First-principles data

* GaIn<sub>5</sub>P<sub>4</sub>Sb<sub>2</sub> (C222), +1% strain applied along the [010] axis: HSE06 theoretical minimum direct band gap 0.625 eV, energy relative to the unstrained structure 0.506 meV/atom, uniaxial stress σ (positive in tension) 0.594 GPa
* ZrCo4Cu (F-43m): HSE06 magnetic moment 1.07 Bohr magnetons per atom
* fcc palladium, under biaxial strain of -1.5% in the (111) plane: PET-MAD-S 1.6 (machine-learned potential) average volume per atom 14.7 A^3/atom; vs experiment: unstrained Pd (Fm-3m): volume 14.71 Å³/atom (diffraction)
* As<sub>4</sub>HgIn<sub>4</sub>Se (R3m): GAM average volume per atom 31.4 A^3/atom
* Rh<sub>2</sub>PtNiAl<sub>4</sub> intermetallic (R-3m): HISS DOS within ~0.2 eV of E<sub>F</sub> 0.420 states/eV per atom
* Ca<sub>2</sub>NiPtGa intermetallic (Imm2), P = 3 GPa: r2SCAN DOS within ~0.2 eV of E<sub>F</sub> 0.464 states/eV per atom
* Ga3AlN4 (I-42m), -4.5% uniaxial strain along [001]: CHGNet 0.3.0 (machine-learned potential) (remark: without LO-TO splitting) top zone-centre optical mode 603 cm-1
* hafnium cobalt nickel silicide (HfCoNiSi<sub>3</sub>) (R3m), P = 4 GPa: r2SCAN average volume per atom 14.1 A^3/atom
* titanium manganese germanide (Ti<sub>7</sub>MnGe<sub>4</sub>) (C2/m), +1.6% (001) biaxial strain, out-of-plane dimension fixed: PBEsol DOS within ~0.4 eV of E<sub>F</sub> 0.755 states/eV per atom, energy relative to the unstrained structure 9.042 meV/atom, average in-plane stress (σ<sub>xx</sub> + σ<sub>yy</sub>)/2 (tensile > 0) 5.687 GPa
* Cl4F4KRb3 (Amm2): MS0 mixing enthalpy with respect to I4/mmm RbClF and I4/mmm KClF 4.103 meV/atom
* barium strontium magnesium arsenide (BaSrMgAs<sub>2</sub>) (Cmc2<sub>1</sub>), P = 0.5 GPa: r2SCAN theoretical band-gap energy 1.29 eV
* bismuth vanadate (C2/m), in the unit cell of InVO<sub>4</sub>: HSE06 theoretical minimum direct band gap 3.205 eV
* BiGeK (R3m), in the unit cell of KGeSb: HSE06 theoretical minimum direct band gap 0.480 eV
* La3GeS2 (P-3m1): r2SCAN theoretical band-gap energy 0.00 eV
* strontium osmium oxide (Sr<sub>2</sub>OsO<sub>6</sub>) (P-3): PBEsol enthalpy of formation -2.00 eV per atom
* CaCu2Au3 (P6/mmm): HSE06 (remark: doubtful: it includes the strain energy of another functional's geometry) enthalpy of formation -0.33 eV per atom